[PBE+D3(BJ)] Hf2Se4Te2Zr (space group C2/m), +1.5% biaxial strain parallel to (100): longest Se bond length in the first coordination shell = 2.700 Å, strain component in the direction normal to (100) = -0.687 %
[PBE] B2GaInN4 (space group P-42m): crystallographic density Dx = 5.787 g/cc, ⟨dNN⟩ = 1.758 Å, lattice parameter a = 4.100 Å, unit cell dimension c = 4.475 Å, ⟨dNN⟩ (B site, 4-fold coordination) = 1.670 Å
[optB88-vdW] AlIn2PSb2 (space group Cm), +0.8% biaxial strain parallel to (001): V/N = 31.0 Å³ per atom
[PBE+D4] In2SSe (space group P-6m2): CBM effective mass = 0.09 m_0
[r²SCAN] As2NaSn2 (space group R-3m), -0.75% biaxial strain parallel to (0001): lattice parameter a = 3.997 Å, unit cell dimension c = 27.77 Å, crystallographic density Dx = 5.319 g/cc, ⟨dNN⟩ = 2.759 Å, shortest Sn–neighbor distance in the first coordination shell = 2.680 Å, longest Sn bond length in the first coordination shell = 2.680 Å [experiment: unstrained As2NaSn2 (R-3m): a = 4.006, c = 27.581 Å (diffraction)]
[r²SCAN+D3(BJ)] Ga3InSe4 (space group Cm), +1.6% biaxial strain parallel to (100): orientationally averaged effective hole mass (harmonic average) = 0.236 m_0, elastic strain energy = 4.265 meV atom⁻¹, mean in-plane normal stress in the tension-positive convention = 1.679 GPa
[PBE] Ca2FeH6 (space group Fm-3m): V/N = 9.6 Å³ per atom
[PBE] MnTaZr (space group Imma), -3% biaxial strain parallel to (010): longest Mn bond length in the first coordination shell = 3.270 Å, strain component in the direction normal to (010) = 2.977 %